Simulation summary

PbSnHf2O6 (space group P4/mmm), at 3 gigapascals | HSE06@PBE | computed E_gap: 3.1 eV
hcp Nb | r2SCAN | atomic volume: 19 Å^3/atom [measured: Nb (Im-3m): volume = 18.56 Å³/atom (diffraction)]
SnF2 (space group P41212), +1.6% [100] uniaxial strain, lateral dimensions fixed | PET-OMat-S (machine-learned potential) (remark: without LO-TO splitting) | top zone-centre optical mode: 407 cm-1
Tl2SnCl6 (space group Fm-3m), +0.8% biaxial strain in the (110) plane | PBE | computed smallest valence-to-conduction band gap at the same k-point: 2.453 eV
ordered W0.5Mo0.5O3 (space group P4cc) | PBEsol | ΔH_f: -2.1 eV atom⁻¹
Li2AgTl (space group Fm-3m), fixed Li2AgSn cell | r2SCAN | density of electronic states g(E) within roughly 0.2 eV on either side of the Fermi level: 0.288 states/eV per atom | average v_F: 11.46 10⁵ m/s
LaB6 (space group Pm-3m) | revTPSS | density of electronic states g(E) within roughly 0.2 eV on either side of the Fermi level: 0.125 states/eV per atom
NbMoN2 (space group P-3m1), at 15 gigapascals | r2SCAN | volume change: -3.955 %
Sc2Ge2Te5 (space group P-3m1) | rev-vdW-DF2 | hole effective mass (harmonic mean over directions): 1.101 m₀
PbFCl-type BaFI | PET-MAD-S 1.6 (machine-learned potential) | atomic volume: 29 Å^3/atom [measured: volume = 28.74 Å³/atom (diffraction)]
Sr2HfSnO6 (space group P4/mcc) | PBEsol | ΔH_f: -2.9 eV atom⁻¹
w-BN (space group P63mc) | PBEsol | D_calc: 3.502 g/cm^3 | mean nearest-neighbor separation: 1.560 Å | unit cell dimension a: 2.542 Å | c: 4.205 Å | mean bond length between the B site and its 4 nearest neighbours: 1.563 Å [measured: density = 3.48 g/cm³ (wurtzite, 300 K), a = 2.55 Å (wurtzite, 300 K)]